MACE-MPA-0 (machine-learned potential) gives Y3TiO6 in P-62m a lowest ω_opt(Γ) (< 0 if imaginary) of 100.3 cm⁻¹. GLLB-SC predicts that elpasolite cesium sodium yttrium chloride has a m_e* of 1.32 mₑ. TPSS predicts that CdO in Fm-3m (at 12 GPa) (remark: doubtful) has an average DOS within approximately ±0.2 eV of the Fermi level of 0.033 states/eV per atom. SCAN predicts that KAgTe in P4/nmm has a calculated lowest direct bandgap of 1.150 eV. DFT (PBEsol) gives MnFCl in F-43m (remark: not the ground state) a highest spin magnetic moment among all atomic sites of 4.582 μ_B. Tersoff (force field) predicts that GeSi3 in Imm2 has a volume of 21 Å3/atom. WC gives Sr2PbTiO6 in I4/m (remark: doubtful: it includes the strain energy of another functional's geometry) an energy relative to the P4mm phase of -45.64 meV per atom. DFT (PBE) gives CoCdO3 in Pnma an average DOS within approximately ±0.4 eV of the Fermi level of 0.716 states/eV per atom, a highest spin magnetic moment among all atomic sites of 0.956 μ_B and an energy relative to the C2/c phase of 84.88 meV per atom. hybrid DFT (HSE06) predicts that ScBi2AlO6 in Imm2 has a calculated band gap of 2.7 eV. DFT-LDA gives HfZrTi2Si8 in Cm an average DOS within approximately ±0.4 eV of the Fermi level of 0.285 states/eV per atom. DFT (PBE) gives MgSO4 in I-4 a volume of 18 Å3/atom. Experiment gives MgSO4 (Pnma) a volume of 11.35 Å³/atom (293 K, diffraction). DFT (PBEsol) gives Sr2HfTiO6 in P4/mmm (+4.5% biaxial strain in the (110) plane) a m_e* of 0.71 mₑ. DFT (PBE) gives Li2CdZnP2 in R3m (-3% uniaxial strain along [1-100]) an a-axis length of 4.115 Å, a lattice parameter c of 20.77 Å, a crystal density of 4.074 g cm⁻³, a ⟨d_NN⟩ of 2.506 Å, a d_min(Li–first shell) of 2.491 Å and a longest Li–neighbour distance in the first coordination sphere of 2.971 Å. DFT (PBEsol) gives a freestanding sheet of Cr2IBr5 (+1% biaxial strain in its plane) a ⟨d_NN⟩ of 2.509 Å, a thickness excluding van der Waals radii of 3.016 Å, a d_min(Cr–first shell) of 2.482 Å and a longest Cr–neighbour distance in the first coordination sphere of 2.674 Å. DFT (PBEsol) gives copper(I) selenide in Pn-3m (at 3 GPa) an a-axis length of 5.072 Å, a crystal density of 5.244 g cm⁻³, a ⟨d_NN⟩ of 2.196 Å, a d_min(Se–first shell) of 2.196 Å, a longest Se–neighbour distance in the first coordination sphere of 2.196 Å and a volume change of -4.361 %. Experimentally, Cu2Se (berzelianite, Fm-3m) at ambient pressure has a density of 6.836 g/cm³. MS2 predicts that Cs2TeBrF6 in Fm-3m has an average DOS within approximately ±0.2 eV of the Fermi level of 0.405 states/eV per atom. DFT (PBE) gives lead metastannate in P4mm a heat of formation of -1.2 eV atom⁻¹. DFT-LDA predicts that GeBi2Sb2Se7 in P3m1 (+1% biaxial strain in the (0001) plane) has an E_strained − E_unstrained of 1.549 meV per atom and a mean in-plane stress (negative in compression) of 0.976 GPa. DFT-LDA predicts that InB2Sb2As in P3m1 (at 6 GPa) has an average DOS within approximately ±0.2 eV of the Fermi level of 0.123 states/eV per atom. PET-OMat-S (machine-learned potential) gives SrTiNi2Bi2 in R3m a G_VRH of 33.17 GPa, a modulus of elasticity (Hill average) of 84.16 GPa, a C11 of 120.8 GPa, a C12 of 44.22 GPa, a C13 of 38.76 GPa and a C33 of 75.96 GPa. DFT (PBE) predicts that HfZr2N3 in P-3m1 has a volume of 12 Å3/atom. SCAN gives Pd2Ag3 in P4/mmm a calculated band gap of 0.0 eV. DFT (PBE) gives a sheet of ZnSnS2 an average in-plane Young's modulus of the sheet of 56.43 N/m. DFT (r2SCAN) gives K3InF6 in Fm-3m a volume of 19 Å3/atom. Experiment gives K3InF6 (Fd-3) a volume of 17.36 Å³/atom (diffraction).